crystal; space group; system; method; remark; result; lab value
ZnCr2GeO6; R3, #146; Sn_Ge center, site fraction 1/4; PBEsol; -; "calculated max. energy gap near EF 1.278 eV; calculated energy gap between occupied and unoccupied states 1.278 eV"; -
Zr3NbS8; R-3m; sheet, 1 layer; LDA; -; DOS within ~0.2 eV of EF 0.418 states/eV per atom; -
ZrAs; Fm-3m; -; r2SCAN; -; volume 20.4 Å3/atom; ZrAs (P63/mmc): volume 20.16 Å³/atom (diffraction)
NiAs-type aluminum phosphide; P6_3/mmc, #194; Sn_P center, site fraction 1/18; HSE06; -; DOS within ~0.4 eV of EF 0.140 states/eV per atom; -
Ba2Nb5O9; P4/mmm; N substituting for O (site 4 of 4), 1 in 18; PBEsol; -; DOS within ~0.4 eV of EF 0.230 states/eV per atom; -
Ti2Te3; R-3; As substituting for Te, 1 in 18; HSE06; -; DOS within ~0.4 eV of EF 0.452 states/eV per atom; -
CrNiGe; Cmcm, #63; V_Ni (q = 0) center, 24-atom host supercell, chemical potentials taken from the elemental phases; r2SCAN; doubtful: it includes the strain energy of another functional's geometry; formation energy 0.54 eV; -
HfMo2N3; P6_322, #182; -; rMS-RPBEl; -; DOS within ~0.4 eV of EF 0.403 states/eV per atom; -
Nb2Mo2CN3(110) slab; P2/m, #10; 10.2 Å thick; HSEsol; -; work function 3.76 eV; -
SnSi2Ge3; C2/m, #12; -; PBEsol; -; θD^el 351.6 K; -
VCr3(110) slab; Cmcm, #63; 9.3 Å thick; HSE06; doubtful: it includes the strain energy of another functional's geometry; surface energy γ 3.60 J/m^2; -
RbInP; C2/m; (010) surface, 4.2 Å film; HSE06; -; "mean nearest-neighbour distance 2.753 Å; distance between the top and bottom atomic planes of the slab 3.384 Å; shortest interatomic distance 2.492 Å"; -
MoAl12; Im-3; Nb substituting for Al, 1 in 48; SCAN+rVV10; doubtful: it includes the strain energy of another functional's geometry; ΔE_sub 0.43 eV; -
rhombohedral lanthanum aluminate; -; K_La center, site fraction 1/8; HSE06; -; "calculated max. energy gap near EF 5.279 eV; calculated energy gap between occupied and unoccupied states 0.000 eV"; undoped LaAlO3 (perovskite, R-3c): band gap 5.6 eV
Pd2Ni3GeSi3; Amm2, #38; Si_Pd (q = 0) center, 36-atom host supercell, chemical potentials taken from the elemental phases; PBEsol; -; formation energy 1.77 eV; -
TiNi2Sn; Fm-3m; (110) surface, 8.5 Å film; N12; doubtful: it includes the strain energy of another functional's geometry; surface energy γ 1.76 J/m^2; -
RuPt6Pd; P4/mmm, #123; V_Pd (q = 0) center, 32-atom host supercell, chemical potentials taken from the elemental phases; PBEsol; -; formation energy 1.12 eV; -
CuInSn; F-43m; -; GAM; doubtful: it includes the strain energy of another functional's geometry; E_f 0.15 eV per atom; -
CsRbPdSe2; Imm2; (100) surface, 15.3 Å film; rev-vdW-DF2; doubtful; work function 2.69 eV; -
Ga2SnBi2; I4/mmm; Sb substituting for Bi, 1 in 10; LDA; -; DOS within ~0.4 eV of EF 0.535 states/eV per atom; -
Sc4FeCo3; -; (100)-oriented film, roughly 9 Å in thickness, a {110} face of the cubic parent, outermost cobalt substituted with ruthenium; r2SCAN; -; "DOS within ~0.2 eV of EF 0.571 states/eV per atom; spin polarization near EF -16.63 %; maximum local spin moment 2.464 μ_B"; -
LaPd4In2; I4/mmm, #139; -; r2SCAN+SOC; -; DOS within ~0.2 eV of EF 0.438 states/eV per atom; -
Ag4Al3; R3, #146; V_Ag (q = 0) center (site 1 of 2), supercell size: 28 atoms, chemical potential limit: Ag-rich; r2SCAN; -; formation energy 0.56 eV; -
TiNbCo4Al2; P-4m2, #115; V_Nb (q = 0) center, 32 atoms per supercell; r2SCAN; -; "average outward displacement of the defect's nearest neighbors -0.056 Å; displacement d_max of the most displaced host atom 0.270 Å"; -
Pd2Ni12Ge7; P-6; -; r2SCAN; -; DOS within ~0.4 eV of EF 0.409 states/eV per atom; -
Ag2Al3(10-11) slab; R-3m, #166; 7.6 Å thick; PBEsol; -; DOS within ~0.2 eV of EF 0.341 states/eV per atom; -
TaNi2S3; P21/m; sheet, 2 layers; MS-PBEl; -; calculated band gap 0.00 eV; -
Sr2Ag2In; C2/c, #15; -; r2SCAN; -; volume 28.3 Å3/atom; -
Mn2Co5Ni; I4/mmm; Li substituting for Mn, 1 in 8; r2SCAN; -; "lattice parameter a 4.923 Å; c-axis length 7.578 Å; mean dopant-site bond length (CN = 12) 2.504 Å; per-atom volume change ΔV/V0 -0.774 %"; -
Ta4N5; I4/m; (100) surface, 13.6 Å film; PBEsol; -; calculated band gap 0.00 eV; -
diyttrium carbide electride; R-3m, #166; -; r2SCAN; -; "lattice parameter a 3.620 Å; c-axis length 18.36 Å; calculated density 4.537 g cm⁻³; mean nearest-neighbour distance 2.487 Å; shortest interatomic distance 2.487 Å"; a = 3.625, c = 17.964 Å (diffraction)
TiSi2C3(11-20) slab; P3m1, #156; 6.3 Å thick; HSE06; -; calculated smallest direct gap 1.756 eV; -